Calculated properties

At the r²SCAN+D3(BJ) level, ZrTi3P2Se4 (Pm) shows a calculated band gap of 0.00 eV.
At the HSE06 level, In7N2P4As (R3m) (-1.5% uniaxial strain along [11-20]) shows a calculated band gap of 0.26 eV.
At the HSE06 level, In3GaP2As2 (Amm2) (applied [100]–[010] shear of +3.38%) shows a calculated band gap of 0.73 eV.
According to PBEsol, the lanthanum silver silicide La2AgSi (Pmmm) has a calculated band gap of 0.00 eV.
Experiment gives SnI2 (C2/m) an optical gap of 2.57 eV (the direct exciton band, at 13 K, by polarised reflectivity, on a single crystal). According to DSH, the tin iodide SnI2 (R-3m) (keeping the PbI2 lattice) has a calculated band gap of 2.80 eV.
According to BEEF-vdW, the Ti-Nb compound Ti2Nb5 (R-3m) has a calculated band gap of 0.00 eV.
According to LDA, the copper indium gallium sulfide Cu2InGaS4 (I-4) has a calculated band gap of 0.47 eV.
In experiments on Ba2WO5 (Pnma), the band gap is 3.9 eV (powder, UV-vis diffuse reflectance). At the RS-DDH level, the barium tungsten oxide Ba2WO5 (Pnma) shows a calculated band gap of 4.93 eV.
As measured, Cs2AgTlCl6 (Fm-3m) has a band gap of 1.96 eV (double perovskite, direct, parity-forbidden transition). According to PBEsol, Cs2AgTlCl6 (Fm-3m) has a calculated band gap of 0.00 eV.
According to GW (G₀W₀@HSE06), In3AlN4 (Pm) has a calculated band gap of 1.55 eV.
According to HSE06, TaVSi2As2 (P4mm) has a calculated band gap of 0.00 eV.
According to SOGGA, the Ti-Zn-Ni compound TiZnNi6 (Cmmm) has a calculated band gap of 0.00 eV.